Compound & Symmetry & System & Theory & Remark & Result & lab value \\
\hline
Pb₆Se₄S & C2 & - & PET-OMat-S (machine-learned potential) & - & bulk modulus B_0 32 GPa & - \\
ordered PbS₀.₂₅Se₀.₇₅ & P4/mmm & - & HSE06 & - & theoretical band gap E_g 0.74 eV & - \\
GaMn₂LiO₄ & I-42m & - & GGA-PBEsol & not the ground state; without LO-TO splitting & top zone-centre optical mode 597 cm⁻¹ & - \\
CuRu₂Y₃ & P4/mmm & - & PET-OMat-S (machine-learned potential) & - & E_form -0.31 eV atom⁻¹ & - \\
TiSe2 & P42/mnm & - & GFN1-xTB (tight binding) & doubtful: it relaxed to a cell whose proportions differ from the given one's by over 8%; without LO-TO splitting & top zone-centre optical mode 268 cm⁻¹ & - \\
L10 PtCo & P4/mmm & - & r²SCAN & - & length of lattice vector a 2.675 Å; c lattice constant 3.731 Å; theoretical density 15.80 g/cm3; mean NN distance 2.657 Å; mean Pt–neighbor distance (12 nearest neighbors) 2.663 Å & a = 2.691, c = 3.684 Å (diffraction); PtCo (phase not stated): density 15.74 g/cm³ (annealed, partially ordered) \\
Ga3AlPAs3 & R3m & +1.2% biaxial strain in the (11-20) plane & r²SCAN+rVV10 & - & E_strain 3.356 meV/atom; mean in-plane stress σ_∥ (positive = tensile) 2.012 GPa & - \\
AuAg₂Hf & I4/mmm & on the lattice of TiAg2Au & HSE06 & doubtful: it relaxed to a cell whose proportions differ from the given one's by over 8% & theoretical band gap E_g 0.00 eV & - \\
Al₂GaScN₄ & P3m1 & -1.5% uniaxial strain along [0001] & LDA & - & E_strain 1.982 meV/atom; σ_uniaxial (tensile > 0) -3.528 GPa & - \\
AlGaSSe₂ & Cc & - & LDA & - & hole conductivity effective mass (directional harmonic mean) 0.451 m_e & - \\
Te₂SbAsI₂ & Pm & - & r²SCAN+D4+SOC & - & cell volume per atom 35.6 Å3/atom & - \\
Ca2AuZn3 & Cm & - & GGA-PBEsol & - & cell volume per atom 20.4 Å3/atom & - \\
Mo₂CrTa₃ & P4/mmm & on the lattice of Ta3WMo2 & HSE06 & without LO-TO splitting & top zone-centre optical mode 260 cm⁻¹ & - \\
CS₂ & R-3c & at 4 GPa & HSE06+D3(BJ) & without LO-TO splitting & top zone-centre optical mode 1614 cm⁻¹ & CS2 (Cmce) at ambient pressure: highest zone-centre phonon 1530 cm⁻¹ (ATR infrared) \\
ordered Sr₀.₅Ba₀.₅F₂ & R-3m & - & GGA-PBEsol & - & G_H 28.75 GPa; Young's modulus (Voigt–Reuss–Hill average) 75.53 GPa; c11 103.2 GPa; c12 49.14 GPa; c13 48.98 GPa & - \\
HgCd₃MgSe₅ & R3m & - & PET-OMat-S+D3(BJ) (machine-learned potential) & - & lowest zone-center optical phonon frequency (negative if imaginary) 19.53 cm⁻¹; direction-averaged lattice contribution to the thermal conductivity at 300 K 1.526 W/(m·K); phonon thermal conductivity perpendicular to the c-axis at 300 K 1.871 W/(m·K); lattice thermal conductivity parallel to c (300 K) 0.835 W/(m·K); isotropic average of the lattice thermal conductivity tensor at 300 K in the absence of isotopic disorder 1.552 W/(m·K) & - \\